First-principles data

As measured, unstrained YNbO4 (C2/c) has a volume of 12.36 Å³/atom (diffraction). PBEsol gives YNbO4 (P21, #4) (-2.4% (100) biaxial strain) a volume of 11 Å^3/atom.
Experiment gives TlF (Pma2) a volume of 21.63 Å³/atom (diffraction). PET-OMAD-S (machine-learned potential) predicts that TlF (Fm-3m, #225) has a volume of 21 Å^3/atom.
Experimentally, unstrained Al2Se3 (Cc) has a volume of 24.63 Å³/atom (diffraction). PBEsol predicts that Al2Se3 (R3) (+1.5% biaxial strain in the (0001) plane) has a volume of 25 Å^3/atom.
When Mn5O8 (C2/m) is measured, the volume is 10.42 Å³/atom (diffraction). PBEsol gives Mn5O8 (C2/m, #12) a volume of 10 Å^3/atom.
rVV10 predicts that WMo3Te8 (P-6m2, #187) has a volume of 27 Å^3/atom.
PBEsol predicts that PtPdTe4 (P21/c, #14) has a volume of 24 Å^3/atom.
PET-MAD-S 1.6 (machine-learned potential) gives InAl2AsSb2 (I-4m2, #119) a volume of 29 Å^3/atom.
PBE gives WTiO4 (I-4m2, #119) (-1.5% (001) biaxial strain) a volume of 11 Å^3/atom.
PET-OMat-S (machine-learned potential) predicts that RuRhAl2 (P4/mmm, #123) has a volume of 14 Å^3/atom.
PET-OMat-S (machine-learned potential) gives InGa2AlAs4 (Cm, #8) a volume of 25 Å^3/atom.
rVV10 gives NbWSe3Te (P3m1, #156) a volume of 24 Å^3/atom.
Measurements on unstrained Y2O3 (Ia-3) find a volume of 14.91 Å³/atom (diffraction). PET-OMAD-S (machine-learned potential) gives Y2O3 (R-3c, #167) (+1.5% (0001) biaxial strain) a volume of 15 Å^3/atom.
Experimentally, NbAs (I41md) has a volume of 17.39 Å³/atom (diffraction). TPSS gives NbAs (I41md, #109) a volume of 18 Å^3/atom.
PBEsol predicts that AgSnN (P63mc, #186) has a volume of 16 Å^3/atom.
PBEsol gives MgZnSn2O6 (R3, #146) a volume of 11 Å^3/atom.
PET-OMAD-S (machine-learned potential) gives Pt2SnSi (Pmn21, #31) (+2% (001) biaxial strain) a volume of 17 Å^3/atom.
r2SCAN predicts that Mg3Y2As4 (P-43m, #215) has a volume of 29 Å^3/atom.
EAM (force field) predicts that WAl5 (P6322, #182) has a volume of 17 Å^3/atom.
PBE gives WMoN2 (P3m1, #156) (-1.6% (0001) biaxial strain) a volume of 10 Å^3/atom.
PET-OMat-S (machine-learned potential) predicts that Au4PbGeP4 (Amm2) has a volume of 21 Å^3/atom.
PBEsol gives Ni3Au3Sn2 (Amm2, #38) a volume of 16 Å^3/atom.
SevenNet-l3i5 (machine-learned potential) predicts that HfSnSi2O8 (I-4m2, #119) (-2% (110) biaxial strain) has a volume of 11 Å^3/atom.
In experiments on La2CuO4 (Cmce), the volume is 13.63 Å³/atom (diffraction). PET-OMAD-S (machine-learned potential) predicts that T′-La2CuO4 (I4/mmm, #139) has a volume of 14 Å^3/atom.
PBE predicts that InBAl2N4 (Pm, #6) has a volume of 11 Å^3/atom.